Calculated properties

At the r²SCAN level, rhombohedral PbAl₂ZrO₆ [R32, No. 155] shows a theoretical electronic band gap of 2.57 eV.
According to PBE0, anatase TiO₂ has a theoretical electronic band gap of 4.38 eV. Measurements on TiO2 (I41/amd) find a band gap of 3.2 eV (anatase).
According to GGA-PBE, rhombohedral CuZrN₂ [R3̄m, No. 166] has a theoretical electronic band gap of 0.00 eV.
At the GGA-PBEsol level, monoclinic Ni₃Al₄ [C2/m, No. 12] ((100) in-plane biaxial strain of +1.2%) shows a theoretical electronic band gap of 0.00 eV.
At the GGA-PBEsol level, a freestanding sheet of MgI₂ (uniaxially strained in-plane by +1.6%, normal to a shortest lattice vector) shows a theoretical electronic band gap of 3.55 eV.
According to GGA-PBE, tetragonal Ru [I4/mmm, No. 139] has a theoretical electronic band gap of 0.00 eV. In experiments on Ru (P63/mmc), the band gap is 0 eV (a metal, no gap).
According to HSE06@PBE, tetragonal K₂TaNbO₆ [P4/mmm, No. 123] has a theoretical electronic band gap of 3.48 eV. Experimentally, KTa0.5Nb0.5O3 (alloy) has a band gap of 3.6 eV.
According to GGA-PBE, tetragonal BaO₂ [I4/mmm, No. 139] ((100) in-plane biaxial strain of -1.6%) has a theoretical electronic band gap of 2.21 eV.